Calculated properties

tetragonal Ge$_2$HfTiO$_6$ [I4mm, No. 107] by DFT-PBEsol → E$_f$ -2.28 eV per atom
rhombohedral Na$_2$MnV$_3$O$_8$ [R3, No. 146] by LAK (remark: not the ground state) → magnetic moment per atom 0.57 Bohr magnetons per atom
hexagonal ordered MnAs$_{0.25}$P$_{0.75}$ [P-6m2, No. 187] by MACE-MPA-0 (machine-learned potential) (remark: doubtful: it relaxed to a cell whose proportions differ from the given one's by over 8%) → atomic volume 12.6 Å^3/atom
rhombohedral InAl$_5$N$_6$ [R3, No. 146] by DFT-PBE → ρ 4.044 g/cc, average nearest-neighbour interatomic distance 1.923 Å, a-axis lattice constant 5.545 Å, unit-cell parameter c 15.44 Å, ⟨d$_{NN}$⟩ (Al site, 4-fold coordination) 1.918 Å
monoclinic Zr$_2$TiMoSi$_8$ [P2, No. 3] by DFT-PBEsol → ρ 5.137 g/cc, average nearest-neighbour interatomic distance 2.541 Å, a-axis lattice constant 4.853 Å, unit cell dimension b 8.695 Å, unit-cell parameter c 4.854 Å, β angle of the conventional unit cell 119.6 deg
orthorhombic LuSc$_2$N$_3$ [Immm, No. 71] by MACE-MPA-0 (machine-learned potential) (remark: without LO-TO splitting) → maximum zone-center phonon frequency (no LO-TO splitting) 552 cm^-1
SnC2Si9 [P3], -2% biaxial strain in the (0001) plane by DFT-PBE → a-axis lattice constant 6.202 Å, unit-cell parameter c 6.096 Å, ρ 3.235 g/cc, average nearest-neighbour interatomic distance 1.999 Å, shortest Si–neighbor distance in the first coordination shell 1.886 Å, longest center-to-vertex distance in the Si coordination polyhedron 2.363 Å
PdNiGeSi [Pmn21] by vdW-DF2 → DOS near E$_F$ (about ±0.2 eV) 0.263 states/eV per atom
trigonal ordered ZnSe$_{0.5}$Te$_{0.5}$ [P3m1, No. 156] by PET-OMat-S+D3(BJ) (machine-learned potential) → single-crystal elastic constant C44 17.59 GPa, VRH Poisson's ratio 0.319, polycrystalline longitudinal sound velocity 3.883 km/s, v$_t$ (polycrystal) 2.000 km/s, Debye temperature from elastic constants 226.7 K
trigonal ordered Al$_{0.75}$Ga$_{0.25}$N [P3m1, No. 156], at 4.5 GPa by GLLB-SC → calculated bandgap energy 5.18 eV [observed: Al0.75Ga0.25N (alloy, wurtzite, P63mc): band gap = 5.25 eV (film, 300 K, deep-UV photoluminescence)]
LaCoAl2 [Cmmm] by revTPSS (remark: doubtful: it includes the strain energy of another functional's geometry) → E$_f$ -0.35 eV per atom
tetragonal SnGeSeTe [P4mm, No. 99] by DFT-r2SCAN (remark: doubtful: the gap is so narrow that the bands may be inverted) → hole effective mass (harmonic mean over directions) 0.148 m0